ordered MoS1.5Te0.5, free-standing 2D crystal
functional: PET-OMAD-S (machine-learned potential)
E_f: -0.78 eV per atom

ordered Hf0.5Zr0.5O2(010) surface [Pc], t_film = 15.1 Å
functional: DFT-PBEsol
surface energy γ: 1.90 J/m^2

VSnS4 [P2/m]
functional: PBE+D3(BJ)
remark: doubtful: the cell's symmetry or starting geometry may have kept it from a lower structure
density of electronic states g(E) within roughly 0.2 eV on either side of the Fermi level: 0.446 states/eV per atom
spin polarization P close to the Fermi level: 58.83 %

SnSeS [P1], free-standing 2D crystal, N = 2 layers
functional: r2SCAN+D3(BJ)
remark: doubtful
CBM depth below vacuum: 5.34 eV

NiSi [Pmmn], (001) surface, 18.7 Å film
functional: DFT-PBEsol
density of electronic states g(E) within roughly 0.2 eV on either side of the Fermi level: 0.355 states/eV per atom

SnPbSTe [Cm]
functional: PET-MAD-S 1.6 (machine-learned potential)
cell volume per atom: 30.1 A^3/atom

costibite cobalt sulfoantimonide [Pmn21], Co-site Mn, site fraction 1/8
functional: DFT-PBE
remark: doubtful: it includes the strain energy of another functional's geometry
ΔE_sub: 0.36 eV

LiH [Fm-3m], (110) surface, 9.8 Å film
functional: HSE03
E_vac − E_VBM: 4.76 eV

ordered KCl0.5Br0.5(11-20) surface [R-3m], t_film = 6.6 Å
functional: PET-MAD-S 1.6 (machine-learned potential)
surface energy γ: 0.30 J/m^2

Zn2As3I [C2/c]
functional: DFT (LDA)
remark: doubtful: it includes the strain energy of another functional's geometry
E_f: -0.25 eV per atom

bcc elemental iron(001) surface [Im-3m], t_film = 11.3 Å
functional: EAM (force field)
surface energy γ: 1.69 J/m^2
measured: Fe (Im-3m): mean surface energy 2.1 J/m² (generally measured just below the melting point)

Sr2PdO3(010) surface [Immm], t_film = 7.9 Å
functional: DFT (r2SCAN)
surface energy γ: 1.24 J/m^2

tetragonal barium lead oxide [I4/mcm]
functional: DFT-PBEsol
lattice parameter along the a axis: 5.993 Å
lattice constant c: 8.714 Å
crystallographic density D_x: 8.329 g cm⁻³
nearest-neighbor distance averaged over all atoms: 2.284 Å
minimum distance between any two atoms: 2.165 Å
measured: BaPbO3 (perovskite type): density 8.352 g/cm³ (X-ray cell volume)

ordered AlTe0.25Se0.5S0.25 [P3m1], Al-site Ge (site 4 of 4), 1 in every 16, with +0.75% equibiaxial strain parallel to (0001) in the ordered crystal's frame
functional: PBEsol+D3(BJ)
remark: doubtful: the moment doesn't fit the electron count, so bands are partly filled on this k-mesh
total spin moment per cell: 0.771 Bohr magnetons
highest spin moment of any atom: 0.075 Bohr magnetons

MgCdZnO3 [Cm]
functional: DFT (r2SCAN)
lattice parameter along the a axis: 14.40 Å
b-axis length: 3.330 Å
lattice constant c: 6.786 Å

MoGeSi(010) surface [Fdd2], t_film = 4.4 Å
functional: r2SCAN+rVV10
remark: doubtful: it includes the strain energy of another functional's geometry
surface energy γ: 2.01 J/m^2

ZrTiO4 [Pmma]
functional: DFT (r2SCAN)
lattice parameter along the a axis: 3.906 Å
b-axis length: 3.892 Å
lattice constant c: 10.19 Å
crystallographic density D_x: 4.353 g cm⁻³
nearest-neighbor distance averaged over all atoms: 1.988 Å
minimum distance between any two atoms: 1.943 Å
measured: ZrTiO4 (orthorhombic, Pbcn): density 5.15 g/cm³ (theoretical density from unit cell)

HfZr3Se4Te3S, sheet
functional: DFT-PBEsol
work function φ: 5.05 eV

Ta4Mo2SiCN4 [Imm2]
functional: PET-OMat-S (machine-learned potential)
E_f: -0.49 eV per atom

La3YZr4O14 [R-3m]
functional: DFT-PBE
cell volume per atom: 14.3 A^3/atom

Hf2ZrSe6 [C2/m], free-standing 2D crystal, layer count 1
functional: PBE0@PBE
calculated bandgap energy: 1.94 eV

fcc indium metal(001) surface, t_film = 9.2 Å
functional: DFT (LDA)
work function φ: 4.31 eV
measured: In (I4/mmm): work function 4.12 eV

Cu3Sn(0001) surface [P63/mmc], t_film = 4.3 Å
functional: DFT-PBE
nearest-neighbor distance averaged over all atoms: 2.624 Å
film thickness t from the outermost nuclear positions: 2.515 Å
minimum distance between any two atoms: 2.562 Å

TaWMo [Fmm2]
functional: DFT (r2SCAN)
density of electronic states g(E) within roughly 0.2 eV on either side of the Fermi level: 0.455 states/eV per atom
average band velocity magnitude at E_F: 7.846 10⁵ m/s